Simulation summary

## SiC (Cm)
DFT-r2SCAN results
minimum pair distance r_min around Si sites: 1.837 Å

## zincblende BP (F4̄3m), [111] axis strained by -4.5%, remaining dimensions unchanged
DFT-PBEsol results
ΔE vs. the undeformed cell: 32.93 meV atom⁻¹
axial stress under uniaxial loading (tensile positive): -20.92 GPa

## SiO₂ (P1)
DFT-PBEsol results
remark: without LO-TO splitting
highest Γ-point phonon frequency: 1181 cm^-1
lab value: SiO2 (rutile (stishovite), P42/mnm): highest zone-centre phonon 967 cm⁻¹ (Raman scattering)

## ordered Mg₀.₇₅Cd₀.₁₂₅Zn₀.₁₂₅Se (Cmmm), +1% biaxial strain in (100), no Poisson relaxation
DFT (LDA) results
ΔE vs. the undeformed cell: 1.924 meV atom⁻¹
mean in-plane stress σ∥ (positive = tensile): 1.651 GPa